DFT results

Task: estimate the DFT (r2SCAN) result for ScHfNb2CN3 (space group P3m1, No. 156).
Answer: magnetic moment 0.00 μB per atom

Task: estimate the r2SCAN+U result for Co2CrAsO6 (space group R3, No. 146).
Answer: volume 9.9 Å3/atom

Q: What does DFT (r2SCAN) give for LiGaSi2O6 (space group C222, No. 21)?
A: The ρ is 2.85 g/cc, the signed distance to the hull of all other phases (positive above) is 25 meV/atom and the cohesive energy of the solid is 5.78 eV per atom.

Task: estimate the DFT (r2SCAN) result for NaCoAlH5 (space group P4/nmm, No. 129).
Answer: formation enthalpy -0.18 eV per atom

Q: What does PBEsol+DMFT at 600 K give for FeAl2O4 (space group I4_1/amd, No. 141)?
A: The relative spectral weight of the magnetic ions at the poorer edge of that gap is 78 %.

Q: What does DFT (r2SCAN) give for LuPt2Ge2 (space group P4/nmm)?
A: The ρ is 13.21 g/cc, the signed distance to the hull of all other phases (positive above) is 64 meV/atom, the cohesive energy of the solid is 5.52 eV per atom and the DOS at E_F is 0.43 per eV per atom.

Task: estimate the hybrid DFT (HSE06) result for β-Al2TiO5 (space group Cmcm).
Answer: volume 10.1 Å3/atom

Task: estimate the DFT (PBE) result for Li3Cu5Hf2S8 (space group P-42m, No. 111).
Answer: volume 20.2 Å3/atom

Q: What does r2SCAN+D4 give for zavaritskite (BiOF) (space group P4/nmm, No. 129)?
A: The volume is 14.4 Å3/atom.
As measured, it has a volume of 14.66 Å³/atom (diffraction).

Q: What does DFT (r2SCAN) give for alpha-RuP4 (space group P2_1/c, No. 14) (spin polarisation off)?
A: The bulk modulus B is 157 GPa.

Q: What does r2SCAN+rVV10 give for BeSnF4 (space group P4/n, No. 85)?
A: The calculated smallest direct bandgap minus fundamental bandgap of an isolated layer is 0.13 eV, the monolayer ionization potential is 6.78 eV, the vacuum level difference across the freestanding monolayer is 0.00 eV, the calculated bulk-to-monolayer band-gap widening is 0.98 eV and the areal magnetization of an isolated monolayer is 0 μB per nm².

Task: estimate the hybrid DFT (HSE06) result for Ba2Mo2O7Br2 (space group C2/m, No. 12).
Answer: volume 19.6 Å3/atom

Q: What does r2SCAN+rVV10 give for PdSe2 (space group P2/m) (no spin)?
A: The volume is 23.6 Å3/atom.
Experimentally, PdSe2 (Pbca) has a volume of 21.20 Å³/atom (diffraction).

Q: What does DFT (r2SCAN) give for SrCu2ZnO4 (space group P4/mmm, No. 123)?
A: The ρ is 5.31 g/cc, the cohesive energy of the solid is 4.26 eV per atom and the DOS at E_F is 0.038 per eV per atom.

Task: estimate the DFT (r2SCAN) result for LiCuS (space group P4/nmm, No. 129).
Answer: ρ 3.95 g/cc, signed distance to the hull of all other phases (positive above) 55 meV/atom and cohesive energy of the solid 3.62 eV per atom

Task: estimate the DFT (r2SCAN) result for KCO2F (space group I4_1cd, No. 110).
Answer: ρ 2.22 g/cc, signed distance to the hull of all other phases (positive above) 63 meV/atom and cohesive energy of the solid 4.93 eV per atom

Q: What does DFT (r2SCAN) give for BaMgTiO4 (space group I-4)?
A: The formation enthalpy is -3.16 eV per atom.

Task: estimate the DFT (r2SCAN) result for cubic RbBH4 (space group F-43m, No. 216).
Answer: formation enthalpy -0.45 eV per atom
Experiment gives RbBH4 (face-centred cubic, Fm-3m) a formation enthalpy of -59 kcal/mol (298 K).

Task: estimate the DFT (r2SCAN) result for BaSi6ON8 (space group Pnnm, No. 58).
Answer: ρ 3.77 g/cc and cohesive energy of the solid 5.98 eV per atom

Q: What does DFT (PBE) give for Zr5AlSn3 (space group P63/mcm)?
A: The magnetic moment is 0.00 μB per atom.

Q: What does DFT (r2SCAN) give for UVN2 (space group Pnma, No. 62)?
A: The volume is 11.5 Å3/atom.
In the lab, UVN2 (Pnma) shows a volume of 11.57 Å³/atom (diffraction).

Q: What does DFT (PBE) give for IrF6 (space group Im-3m, No. 229)?
A: The calculated bandgap energy is 1.11 eV.

Q: What does r2SCAN+U give for FeS2O6F2 (space group C2, No. 5)?
A: The largest local moment is 3.50 μB, the magnetic polarization J is 0.00 T and the energy advantage of parallel spin alignment over the best alternative arrangement is -2 meV per magnetic atom.

Task: estimate the DFT (r2SCAN) result for CoO(OH) (space group C2/m, No. 12).
Answer: formation enthalpy -1.24 eV per atom